Computed values

hexagonal Pt2B [P63/mmc, hexagonal], under biaxial strain of +0.75% in the (0001) plane by OFR2 -> volume 13 Å³ per atom
tetragonal ScZn2Ga [P4/mmm, tetragonal] by PET-OMat-S (machine-learned potential) -> bulk modulus 75 GPa
trigonal ScGe2InSe5 [P3m1, trigonal] by TASK -> density of states within about 0.2 eV of the Fermi level 0.223 states/eV per atom
triclinic Mg2Zn3CdS2Se4 [P1, triclinic], under biaxial strain of -1.5% in the (100) plane by PET-OMat-S (machine-learned potential) -> energy relative to the unstrained cell 3.552 meV/atom, mean in-plane stress, positive in tension -1.561 GPa
trigonal Cd2Zn4S3Se3 [P3m1, trigonal], under biaxial strain of +0.5% in the (10-10) plane by r2SCAN -> energy relative to the unstrained cell 0.399 meV/atom, mean in-plane stress, positive in tension 0.552 GPa
monoclinic La2Ag3In [Cm, monoclinic] by PBEsol -> lowest optical phonon at the zone centre (negative if imaginary) 55.83 cm⁻¹, electron-phonon coupling constant λ 0.497, electrons' mean free path at 300 K 3.632 nm
hexagonal elemental nitrogen [P63/mmc, hexagonal], pressurized to 1.5 GPa by HSE06+BSE -> binding energy of the lowest direct exciton 5.356 eV, energy of the lowest bright exciton 7.271 eV, refractive index at 589 nm with excitons 1.454 [experimental value: N2 (solid) at ambient pressure: refractive index 1.22 (4 K)]
hexagonal titanium digermanide [P6222, hexagonal] by PBEsol -> volume 15 Å³ per atom [experimental value: TiGe2 (Fddd): volume 15.97 Å³/atom (diffraction)]